Computed values

## TlBi4In7S18 in Pm, neutral vacancy on the sulfur sublattice (VS), S-rich conditions
r2SCAN meta-GGA results
ΔE_f: 0.60 eV

## CaTaO3 in Pnma
r2SCAN meta-GGA results
ΔH_f: -3.08 eV/atom

## Sc4HfN5 in I4/mmm
r2SCAN meta-GGA results
calculated bandgap energy: 0.00 eV

## Zn2AuScO4 in P-3m1
r2SCAN meta-GGA results
mean atomic volume: 12.8 Å^3/atom

## Sr3Cd2As2S2 in R-3m
r2SCAN+rVV10 results
incompressibility: 54 GPa

## GeSbO3(AsO4) in P21, (001) surface
band alignment in G0W0 (on r2SCAN's bands) results
ionization energy (G0W0): 11.83 eV
E_vac − E_CBM (G0W0, most stable face): 6.61 eV

## magnesium metasilicate (MgSiO3) in Pbcn
derived from a search for surface states (r2SCAN) results
surface-to-bulk band gap ratio (semilocal DFT): 89 %

## CdIn2GeN4 in I-4
HSE06 hybrid DFT results
calculated direct gap E_g^dir: 1.02 eV
calculated energy gap including spin-orbit interaction: 1.02 eV

## NaTbMgZr2B5 in R-3m
r2SCAN+rVV10 results
ΔH_f: -0.73 eV/atom

## aluminium phosphide (AlP) in Fd-3
r2SCAN meta-GGA results
crystallographic density D_x: 1.41 g/cc
energy relative to competing phases: 356 meV/atom
energy of cohesion: 3.89 eV/atom
observed: AlP (F-43m): cohesive energy = 4.26 eV per atom (bulk 3D crystal); AlP (cubic, F-43m): density = 2.4 g/cm³ (300 K)

## Ni6Pb3As5 in P-3m1
r2SCAN meta-GGA results
mean atomic volume: 17.8 Å^3/atom

## KY4Ge5 in Pmma
r2SCAN meta-GGA results
calculated bandgap energy: 0.00 eV

## MgZnGa4Te8 in P-4
r2SCAN meta-GGA results
mean atomic volume: 31.7 Å^3/atom

## Sc2B2I in P63/mmc
r2SCAN meta-GGA results
ΔH_f: -0.71 eV/atom

## Ba6Cr5VO24 in P21/m
r2SCAN+U results
remark: the magnetic order is undecided
magnetization M: 0.03 Bohr magnetons per atom

## ZrNi4In in F-43m
r2SCAN meta-GGA results
mean atomic volume: 13.4 Å^3/atom

## Ga2O3 in P63/mmc
r2SCAN meta-GGA results
ΔH_f: -2.00 eV/atom
observed: Ga2O3 (C2/m): formation enthalpy = -1089 kJ/mol (298.15 K)

## Hf6MnOs5(1 2 1) surface in Immm, spin-paired calculation
r2SCAN meta-GGA results
γ_surf: 3.11 J/m2

## K4SiSe2S2 in P21212
derived from HSE06, and from the study of self-trapping (r2SCAN+rVV10, with the carrier's self-interaction removed), with any spin-orbit correction results
calculated separation of the self-trapped hole level from the CBM (any SOC correction included in the gap): 2.21 eV

## TlCaB5O10 in P21/c
HSE06 hybrid DFT results
calculated direct gap E_g^dir: 4.00 eV

## WRe5Ga6Si6 in Pmm2
r2SCAN meta-GGA results
mean atomic volume: 13.7 Å^3/atom

## Ca2Mg2ThGe3O12 in I41/acd
HSE06 hybrid DFT results
calculated direct gap E_g^dir: 5.12 eV

## ordered MnNi2In0.5Ga0.5 in P4/mmm
r2SCAN meta-GGA results
ΔH_f: -0.30 eV/atom

## PrRuGe in P4/nmm, face: (0 0 1)
r2SCAN meta-GGA results
area-averaged γ of the equilibrium crystal shape (ECS): 0.93 J/m2
fractional area of the dominant set of symmetry-equivalent faces on the Wulff polyhedron: 49 %
flatness of the equilibrium crystal habit: 2.43
elongation of the Wulff polyhedron: 1
sphericity of the Wulff shape: 0.82
E_form (5 nm NP): -0.523 eV/atom

## brannerite-type MgV2O6 in C2/m
r2SCAN+U results
crystallographic density D_x: 3.66 g/cc
energy relative to competing phases: 12 meV/atom

## LiPr2TaO6 in P21/c
r2SCAN meta-GGA results
crystallographic density D_x: 7.37 g/cc
energy relative to competing phases: -5 meV/atom

## ZrPt3 in P63/mmc
r2SCAN meta-GGA results
mean atomic volume: 16.3 Å^3/atom
observed: ZrPt3 (Pm-3m): volume = 15.88 Å³/atom (diffraction)

## Hf6Sn2C5 in R-3m
r2SCAN+rVV10 results
ΔH_f: -0.93 eV/atom

## Mg2Pt7Au in P4/mmm
r2SCAN meta-GGA results
incompressibility: 205 GPa

## cooperite (platinum monosulfide)
r2SCANh results
calculated direct gap E_g^dir: 1.57 eV
calculated energy gap including spin-orbit interaction: 1.36 eV
crystallographic density D_x: 10.16 g/cc
energy relative to competing phases: -167 meV/atom
observed: optical gap = 0.8 eV (298 K), band gap = 0.64 eV (thermal gap), density = 10.25 g/cm³ (tetragonal, 298 K)

## La3NiBi in Pnma
r2SCAN meta-GGA results
crystallographic density D_x: 7.28 g/cc
energy relative to competing phases: 74 meV/atom
energy of cohesion: 4.36 eV/atom
DOS at E_F: 0.98 per eV per atom

## ordered Cs0.5Rb0.5InSbTe in P-1
r2SCAN+rVV10 results
calculated direct gap E_g^dir: 0.99 eV